- ordered AlP₀.₅As₀.₅ in F4̄3m: SevenNet-l3i5 (machine-learned potential) K0 78 GPa
- MnFe₂ in P3̄m1: DFT-LDA K0 340 GPa
- Cu₆SeS₅ in Cm: PET-OMat-S (machine-learned potential) K0 78 GPa
- AuTa in P4/mmm, keeping the AuCu lattice: DFT (PBEsol) K0 466 GPa
- Y2Sc3Al2N7 in R3m: PET-MAD-S 1.6+D3(BJ) (machine-learned potential) K0 195 GPa
- CdZn₃Se₂Te₂ in Pm: Stillinger-Weber (force field) K0 64 GPa
- Al2InN3 in Immm: DFT (PBE) K0 210 GPa
- Pt in Fm-3m: PET-OMAD-S (machine-learned potential) K0 264 GPa; vs experiment: bulk modulus = 278 GPa
- PdNi₃ in Cmmm: MEAM (force field) K0 187 GPa
- PdMg₂Zn in P4/mmm: MACE-MPA-0 (machine-learned potential) K0 66 GPa
- In₂AlP₃ in I4̄m2: DFT (PBEsol) K0 73 GPa
- LaAuTi2O6 in P4/mmm: MACE-MPA-0 (machine-learned potential) K0 196 GPa